Calculated properties

At the r²SCAN level, GaPd₂BaSb (P4/nmm) shows a ρ × λ (worst axis) of 20.2 ×10⁻¹⁶ Ω m².

According to r2SCAN+rVV10, La₂PSe (Pmmn) has a shortest La–P distance of 2.93 Å and a shortest La–Se distance of 3.03 Å.

According to r2SCAN+rVV10, InScMgTe₃ (Cmcm) has a magnesium electric field gradient (Vzz) of -0.87 ×10²¹ V/m², a ηQ(Mg) of 0.39, a magnitude of the Mg quadrupole coupling constant of 4.17 MHz, a highest zero-field quadrupole resonance frequency of the Mg nuclei of 1.22 MHz, a scandium electric field gradient (Vzz) of 2.02 ×10²¹ V/m² and a ηQ(Sc) of 0.07.

According to r²SCAN, Ti2O (Pnnm) has a free-carrier plasma energy without interband screening of 2.38 eV, a minimum unscreened plasma energy over polarizations of 1.47 eV, a lowest plasmon energy ħω_pl of 6.83 eV, an αs (opaque sample) of 47 %, a daylight transmittance of a 10 nm film of 21 % and a width of the hyperbolic region of 0.00 eV.

According to r²SCAN, Sr₃Si₄P₆ (P2₁/m) has an energy separation between the two highest valence bands of 0.13 eV.

In experiments on RuSe2 (Pa-3), the formation enthalpy is -38.6 kcal/mol (298 K). At the r²SCAN level, cubic RuSe₂ shows a formation enthalpy of -0.52 eV per atom.

In experiments on InSe (Fm-3m), the bulk modulus is 51.2 GPa (rock-salt, high-pressure phase, equation of state extrapolated to zero pressure, powder XRD). In experiments on InSe (phase not stated), the density is 5560 kg/m³, or 5.56 g/cm³. At the r²SCAN level, rock-salt InSe (Fm-3m) shows a shear elastic modulus of 11.9 GPa, an E-modulus of 33.4 GPa, a Poisson ratio (ν) of 0.40, a mass per unit volume of 6.39 g/cc, a modulus of hydrostatic compression of 57.8 GPa and a universal elastic anisotropy (AU) of 0.73.

At the r²SCAN level, Zn₃Cu₄ (I4/mmm) shows a mean Cu Bader volume of 12.2 Å3 and a mean Zn Bader volume of 12.6 Å3.

At the r²SCAN level, YPtAs (P63/mmc) shows an ε2 at 3 eV excluding the intraband (Drude) term of 11 and an ε2 at 5 eV excluding the intraband (Drude) term of 9.2.

At the r2SCAN shifted to the HSE06 gap level, GaInLa₂O₆ (P2₁/c) shows a long-wavelength refractive index of 2.06, a high-frequency relative permittivity of 4.23, a real refractive index (589 nm) of 2.10, a birefringence Δn at long wavelengths of 0.026, a birefringence value (Δn) at λ = 589 nm of 0.027 and an Abbe no. of 38.

As measured, MnSi (P213) has a volume of 11.84 Å³/atom (diffraction). At the r²SCAN level, FeSi-type MnSi shows a volume of 11.8 Å3/atom.

At the r2SCAN+rVV10 level, Y4SbTe3 (Cmmm) shows a ρ × λ (worst axis) of 18.8 ×10⁻¹⁶ Ω m².